Simulation summary

| crystal | space group | case | functional | remark | result | expt. |
|---|---|---|---|---|---|---|
| LaYO3 (lanthanum yttrium oxide) | No. 12 | (001) biaxial strain, ε∥ = -3%, ε⊥ = 0 | mBJ | - | directionally averaged hole effective mass (harmonic mean) 2.507 m₀ | - |
| tungstenite (tungsten disulfide) | No. 194 | -2.25% [11-20] uniaxial strain | LDA | - | directionally averaged hole effective mass (harmonic mean) 0.678 m₀; strain-induced change in total energy 7.487 meV atom⁻¹; tension-positive uniaxial stress -6.206 GPa | WS2 (single layer, P63/mmc): hole mass = 0.39 m_e (monolayer, film, 300 K, parabolic fit of ARPES bands) |
| Ti2ZrPb3O9 | No. 25 | - | GLLB-SC | doubtful | directionally averaged hole effective mass (harmonic mean) 0.618 m₀ | - |
| Hf3Si3N8 | R3 | +2.25% shear strain between [0001] and [1-100] | revPBE | - | directionally averaged hole effective mass (harmonic mean) 1.543 m₀ | - |
| ordered PbS0.5Se0.25Te0.25 | No. 6 | biaxially strained by +2.25% in the (100) plane | PBE | doubtful: the gap is so narrow that the bands may be inverted | directionally averaged hole effective mass (harmonic mean) 0.388 m₀ | - |
| Al4As3Sb | R3m | - | LDA | - | directionally averaged hole effective mass (harmonic mean) 0.246 m₀ | - |
| Li8PbO6 (octalithium plumbate) | No. 148 | -1.6% [0001] uniaxial strain | WC | doubtful | directionally averaged hole effective mass (harmonic mean) 2.217 m₀ | - |
| Zn8S2Se3Te3 | Pm | - | GLLB-SC | - | directionally averaged hole effective mass (harmonic mean) 0.298 m₀ | - |
| Ba3BPO7 | No. 186 | - | PBEsol | - | directionally averaged hole effective mass (harmonic mean) 1.913 m₀ | - |
| cubic SrTiO3 | Pm-3m | - | RPBE | doubtful | directionally averaged hole effective mass (harmonic mean) 1.181 m₀ | - |
| Al6Sb5As | No. 6 | +3% [100] uniaxial strain | LDA | - | directionally averaged hole effective mass (harmonic mean) 0.164 m₀ | - |
| tetragonal BaO2 | I4/mmm | - | r2SCAN | - | directionally averaged hole effective mass (harmonic mean) 2.872 m₀ | - |
| ordered W0.25Mo0.75S0.75Se1.25 | No. 156 | biaxially strained by -1.5% in the (0001) plane | PBE+D3(BJ) | - | directionally averaged hole effective mass (harmonic mean) 1.261 m₀; strain-induced change in total energy 6.742 meV atom⁻¹; half-trace of the in-plane stress tensor (compression negative) -3.845 GPa | - |
| ScGa2AlN4 | Pm | - | mBJ | doubtful | directionally averaged hole effective mass (harmonic mean) 0.684 m₀ | - |
| Mg3P2 | P-3m1 | - | r2SCAN | - | directionally averaged hole effective mass (harmonic mean) 0.353 m₀; GH 30.35 GPa; aggregate Young's modulus Y (VRH) 78.89 GPa; elastic constant C11 124.8 GPa; elastic constant C12 56.53 GPa | - |
| TaScCl8 | No. 3 | +2.25% [010]/[100] shear strain | PBE+D3(BJ) | doubtful | directionally averaged hole effective mass (harmonic mean) 2.163 m₀ | - |